{"compound": "ordered AgAlS1.5Te0.5", "space_group": "#5", "method": "r²SCAN", "energy of formation [eV per atom]": -0.78}
{"compound": "Cu2SnS2Se", "space_group": "Cmc21", "method": "GGA-PBEsol", "shear modulus (Hill average) [GPa]": 25.82, "Young's modulus (Hill average) [GPa]": 69.32, "Poisson's ratio (Hill average)": 0.343, "longitudinal speed of sound in a polycrystal [km/s]": 4.535, "transverse speed of sound in a polycrystal [km/s]": 2.219, "elastic Debye temperature [K]": 271.0}
{"compound": "Fe2TiSi", "space_group": "#225", "method": "GGA-PBEsol", "volume [Å³ per atom]": 11.1}
{"compound": "SnCo2Ti(110) slab", "space_group": "#123", "system": "6.5 Å thick film", "method": "PET-OMat-S (machine-learned potential)", "surface energy [J/m²]": 1.07}
{"compound": "ordered Na2AlScTe2.5Se1.5", "space_group": "#8", "method": "GGA-PBEsol", "energy of mixing from Na2AlScTe4 and Na2AlScSe4 in the P2/m structure [meV/atom]": 20.39}
{"compound": "PbSnS2", "space_group": "R-3m", "system": "Al substituting for Sn, 1 in 7", "method": "GGA-PBEsol", "substitution energy [eV]": -0.32}
{"compound": "FeCuCa2O3S", "system": "slab model of the (100) surface, ~8 Å thick, outermost Fe replaced by Mn", "method": "optPBE-vdW", "net moment [μB per atom]": 0.47}
{"compound": "TiNi2Al5", "space_group": "I4/mmm", "system": "(100) surface, 9.8 Å film", "method": "r²SCAN", "work function [eV]": 4.53}
{"compound": "TiGe", "space_group": "#63", "method": "GAM", "density of states within about 0.2 eV of the Fermi level [states/eV per atom]": 0.462, "mean Fermi velocity [10⁵ m/s]": 2.818}
{"compound": "NiPtCo2Fe2(10-10) slab", "space_group": "#164", "system": "14.0 Å thick film", "method": "HISS", "remark": "doubtful: the cells may be in different spin or electronic states, so their differences needn't come from the stated change", "net moment [μB per atom]": 1.94}
{"compound": "alpha-V2O5", "space_group": "Pmmn", "method": "HSE", "theoretical widest gap near the Fermi level [eV]": 3.380, "theoretical gap between filled and empty levels [eV]": 3.380, "lab value": "optical gap 2.47 eV (orthorhombic alpha-V2O5, powder, UV-Vis absorption)"}
{"compound": "SnCdPbS3", "space_group": "#156", "system": "neutral sulfur antisite on the lead site (SPb), supercell of 24 atoms", "method": "GGA-PBEsol", "theoretical widest gap near the Fermi level [eV]": 0.437, "theoretical gap between filled and empty levels [eV]": 0.437}